First-principles data

Task: estimate the PBEsol result for LuSi2NbO8 in I-4m2 (-3% biaxial strain in the (001) plane).
Answer: volume 10 Å³ per atom

Q: What does PET-OMat-S (machine-learned potential) give for MgZnO2 in P3m1 (-1% biaxial strain in the (0001) plane)?
A: The volume is 12 Å³ per atom.

Task: estimate the CHGNet 0.3.0 (machine-learned potential) result for NiCu3 in R-3m ((0001) biaxial strain, ε = -0.5%).
Answer: volume 11 Å³ per atom

Q: What does PBE+D3(BJ) give for BiPSeTe2 in R3m?
A: The volume is 27 Å³ per atom.

Task: estimate the LDA result for ZrSe2 in P4_2/nmc.
Answer: volume 23 Å³ per atom

Q: What does rigid-ion Morse (force field) give for MgZnSiO4 in Imma (+2.4% axial strain in the [001] direction)?
A: The volume is 10 Å³ per atom.

Task: estimate the PBE result for CaCuOS in Pmmm.
Answer: volume 17 Å³ per atom

Task: estimate the PBEsol result for ordered Ta1.5Nb1.5Ga in Pmm2.
Answer: volume 17 Å³ per atom

Q: What does optB88-vdW give for HfSnO4 in Cmmm (+1.2% axial strain in the [100] direction)?
A: The volume is 13 Å³ per atom.

Q: What does SevenNet-l3i5 (machine-learned potential) give for Fe3Co2Pd5 in C2/m ((100) biaxial strain, ε = -0.8%)?
A: The volume is 14 Å³ per atom.

Q: What does PET-OMAD-S (machine-learned potential) give for YSc2InN4 in I-4m2?
A: The volume is 12 Å³ per atom.

Q: What does CHGNet 0.3.0+D3(BJ) (machine-learned potential) give for Ce2SnO6 in P-3m1?
A: The volume is 13 Å³ per atom.

Task: estimate the PET-OMAD-S (machine-learned potential) result for NbPbS2 in P6_3/mmc.
Answer: volume 21 Å³ per atom

Task: estimate the PBE result for MgZn2O3 in P6_3mc.
Answer: volume 12 Å³ per atom

Task: estimate the PBE result for ScSbTe3 in Cc.
Answer: volume 35 Å³ per atom

Q: What does PBEsol give for V4CN3 in Pm-3m (P = 7.5 GPa)?
A: The volume is 8 Å³ per atom.

Task: estimate the CHGNet 0.3.0 (machine-learned potential) result for chalcopyrite AgGaSe2 ((001) biaxial strain, ε = -3.6%).
Answer: volume 26 Å³ per atom
Measurements on unstrained AgGaSe2 (I-42d) find a volume of 24.26 Å³/atom (diffraction).

Task: estimate the PBE result for spinel GeFe2O4 (-0.8% axial strain in the [111] direction).
Answer: volume 11 Å³ per atom
As measured, unstrained GeFe2O4 (Fd-3m) has a volume of 10.63 Å³/atom (diffraction).

Q: What does PBE give for Pd3Ni3Zn2N2 in P4mm?
A: The volume is 12 Å³ per atom.

Task: estimate the PBE result for SnSi4C5 in R3m.
Answer: volume 12 Å³ per atom

Q: What does PBEsol give for Ta4NbC5 in P-6m2?
A: The volume is 11 Å³ per atom.

Q: What does r2SCAN give for GaBPAs in R3m?
A: The volume is 17 Å³ per atom.

Q: What does PET-MAD-S 1.6 (machine-learned potential) give for HfZrTi2Si4 in Pmmm?
A: The volume is 16 Å³ per atom.

Q: What does optB86b-vdW give for GeSSe in P3m1?
A: The volume is 21 Å³ per atom.